Computed values

Q: What does r²SCAN give for Rb<sub>4</sub>ThO<sub>4</sub> in C2/m?
A: The number of electrons in occupied 2p states per O atom is 5.1 and the occupied O 2p band center relative to the valence band maximum is -1.08 eV.

Q: What does r²SCAN give for SrMg<sub>9</sub>Pd<sub>2</sub> in I4<sub>1</sub>/amd?
A: The calculated bandgap is 0.00 eV.

Task: estimate the r²SCAN result for K<sub>2</sub>(O<sub>2</sub>)F<sub>2</sub> in P2<sub>1</sub>/c.
Answer: n-type DOS effective mass 6.3 m_0, effective density of states for electrons at room temperature 4e+20 cm⁻³, ΔE to next CB (same spin) 0.06 eV, energy of the opposite-spin conduction band minimum above the CBM 4.58 eV, valence-band hole effective mass 5.1 m_0 and hole density-of-states effective mass 14 m_0

Q: What does r2SCAN+rVV10 give for the 119Sn Mössbauer effect in K<sub>2</sub>Sn<sub>2</sub>S<sub>3</sub> in I2<sub>1</sub>3?
A: The Sn isomer shift δ (vs. CaSnO<sub>3</sub> or SnO<sub>2</sub>) is 3.00 mm/s, the quadrupolar splitting for Sn is 0.97 mm/s, the EFG tensor eigenvalue V<sub>zz</sub> for Sn is -11.7 ×10²¹ V/m² and the electric field gradient asymmetry η at the tin nucleus is 0.00.

Q: What does r²SCAN give for La2Ni2Si in Immm?
A: The E<sub>form</sub> is -0.53 eV/atom.

Task: estimate the r²SCAN result for Hf3NiAl2N in Fd-3m.
Answer: EFG tensor eigenvalue V<sub>zz</sub> for N -0.98 ×10²¹ V/m², electric field gradient asymmetry η at the nitrogen nucleus 0.00, magnitude of e²qQ/h at the N site 0.483 MHz and highest pure quadrupole resonance frequency of nitrogen 0.362 MHz

Q: What does r2SCAN+rVV10 give for Rb4Sc3UTe8 in R-3m?
A: The m<sub>e</sub>* (∥ ab) is 0.55 m_0 and the m<sub>e</sub>* along c is 1.1 m_0.

Task: estimate the r²SCAN result for SrAu<sub>5</sub>Ga in I-4m2.
Answer: mean atomic volume 19.8 A^3/atom

Q: What does r²SCAN give for ThB<sub>2</sub>O<sub>5</sub> in C2/c?
A: The mean atomic volume is 12.7 A^3/atom.
Experimentally, it has a volume of 12.59 Å³/atom (diffraction).

Task: estimate the r²SCAN result for V2NiPd3 in Pmm2.
Answer: relative change in magnetic moment per unit volumetric strain, (dM/M)/(dV/V) 3.30 and modulus of hydrostatic compression 181 GPa

Task: estimate the r²SCAN result for Pd<sub>9</sub>PtSn<sub>2</sub> in P4/mmm.
Answer: first-neighbor distance r(Pd–Sn) 2.78 Å, Pd–Pd nearest-neighbor distance 2.79 Å and first-neighbor distance r(Pd–Pt) 2.79 Å

Task: estimate the r²SCAN result for Sr<sub>5</sub>V<sub>2</sub>N<sub>6</sub> in C2/c.
Answer: elastic constant C<sub>46</sub> -8.0 GPa

Q: What does r²SCAN give for ZrV<sub>2</sub>Ga<sub>2</sub> in I4/mmm?
A: The CIE 1976 lightness is 79, the redness (a*) is 0.00, the b* is 1 and the metric chroma C*<sub>ab</sub> is 1.

Q: What does r²SCAN give for ZrNb<sub>2</sub>B<sub>4</sub> in Immm?
A: The elastic constant C<sub>11</sub> is 555 GPa, the elastic constant C<sub>12</sub> is 152 GPa, the elastic constant C<sub>13</sub> is 94.9 GPa, the elastic constant C<sub>22</sub> is 472 GPa, the elastic constant C<sub>23</sub> is 139 GPa and the elastic constant C<sub>33</sub> is 558 GPa.

Task: estimate the r2SCAN+U result for TiV<sub>2</sub>O<sub>6</sub> in C2/m.
Answer: number of electrons in occupied 3d states per Ti atom 1.8, occupied Ti 3d band center relative to the valence band maximum -4.98 eV, number of electrons in occupied 3d states per V atom 3.0, occupied V 3d band center relative to the valence band maximum -3.99 eV, number of electrons in occupied 2p states per O atom 4.9 and occupied O 2p band center relative to the valence band maximum -4.32 eV

Task: estimate the r²SCAN result for Y<sub>3</sub>Pd<sub>2</sub>PtIn<sub>3</sub> in P-62m.
Answer: mean Bader basin volume V<sub>Bader</sub> of Y 15.9 Å³, mean Bader basin volume V<sub>Bader</sub> of Pd 27.0 Å³, mean Bader basin volume V<sub>Bader</sub> of Pt 25.6 Å³ and mean Bader basin volume V<sub>Bader</sub> of In 22.9 Å³